When trigonal MnGd2Cl (space group P3m1, no. 156) is calculated with PBE, the mean atomic volume is 27 Å3/atom.
When orthorhombic Pt4Lu3Si4 (space group Immm, no. 71) is calculated with r2SCAN, the mean atomic volume is 18 Å3/atom.
We ran PBE on tetragonal Mg2LiBC2 (space group P4_2/mnm, no. 136) and found that its mean atomic volume is 12 Å3/atom.
When rhombohedral Mo2Cu2KCl9 (space group R32, no. 155) is calculated with r2SCAN, the mean atomic volume is 26 Å3/atom.
When tetragonal In2ZnTe4 (space group I-4, no. 82) is calculated with HSE06, the mean atomic volume is 34 Å3/atom.
When tetragonal Na5Te3 (space group I4/m, no. 87) is calculated with r2SCAN, the mean atomic volume is 28 Å3/atom.
We ran LAK on orthorhombic ZnBa2P2 (space group Ibam, no. 72) and found that its mean atomic volume is 29 Å3/atom.
When tetragonal SrRb2P4O12 (space group I-4, no. 82) is calculated with r2SCAN, the mean atomic volume is 16 Å3/atom.
We ran r²SCAN+U on orthorhombic V2SiO6 (space group Fdd2, no. 43) and found that its mean atomic volume is 11 Å3/atom.
When cubic MoBa3O6 (space group Fm-3m, no. 225) is calculated with PBE, the mean atomic volume is 18 Å3/atom.
When monoclinic Lu4NaO4I5 (space group Pm, no. 6) is calculated with PBE, the mean atomic volume is 30 Å3/atom.
We ran PBE on hexagonal KO (space group P-62m, no. 189) and found that its mean atomic volume is 19 Å3/atom. In experiments on KO (Cmce), the volume is 19.10 Å³/atom (diffraction).